Computed values

tetragonal HoAsO4 (I4_1/amd, no. 141) was studied in SevenNet-0 (machine-learned potential), where its mean atomic volume equals 13.4 Å^3/atom.
Within r²SCAN, tetragonal CeScSi (I4/mmm, no. 139) (remark: doubtful: the cell isn't fully relaxed) is found to have a mean atomic volume of 23.9 Å^3/atom. Measurements on it find a volume of 24.26 Å³/atom (diffraction).
Within LDA, GaSBr (Pmn21) is found to have a mean atomic volume of 23.6 Å^3/atom.
monoclinic Ag2Sb2SeS5 (Cm, no. 8) was studied in PBEsol, where its mean atomic volume equals 24.0 Å^3/atom.
rhombohedral HfSn2S3Se3 (R3, no. 146) was studied in HSE06+D3, where its mean atomic volume equals 25.2 Å^3/atom.
ZrSe5 (Cmcm) was studied in SevenNet-l3i5+D3(BJ) (machine-learned potential), where its mean atomic volume equals 25.6 Å^3/atom.
Within PBEsol, tetragonal Pd3Sn (I4/mmm, no. 139) is found to have a mean atomic volume of 15.7 Å^3/atom. Measurements on Pd3Sn (Pm-3m) find a volume of 15.61 Å³/atom (diffraction).
monoclinic W2V2S2Te5Se (Cm, no. 8) was studied in r2SCAN+D3(BJ), where its mean atomic volume equals 23.0 Å^3/atom.
monoclinic Ag6P2TeS7 (Pm, no. 6) was studied in PET-OMat-S (machine-learned potential), where its mean atomic volume equals 22.8 Å^3/atom.
Within PBEsol, orthorhombic YGeBi (Cmcm, no. 63) is found to have a mean atomic volume of 24.7 Å^3/atom.
Within r²SCAN, monoclinic Sc6As2S (C2/m, no. 12) is found to have a mean atomic volume of 20.4 Å^3/atom.
Within r2SCAN+D3(BJ), Ta2W2S7Se (Cm) is found to have a mean atomic volume of 19.0 Å^3/atom.
Within PBEsol, orthorhombic MnBiS2Cl (Pnma, no. 62) (remark: not the ground state) is found to have a mean atomic volume of 21.5 Å^3/atom. When MnBiS2Cl (Pnma) is measured, the volume is 22.68 Å³/atom (diffraction).
Within PET-OMat-S (machine-learned potential), hexagonal YNiIn (P-62m, no. 189) is found to have a mean atomic volume of 20.3 Å^3/atom.
Within SevenNet-0 (machine-learned potential), orthorhombic Cs2IrOCl5 (Cmcm, no. 63) (remark: doubtful: it relaxed to a cell whose proportions differ from the given one's by over 8%) is found to have a mean atomic volume of 30.9 Å^3/atom.
Within r²SCAN, Ga3Al2P3Sb2 (Imm2) is found to have a mean atomic volume of 23.5 Å^3/atom.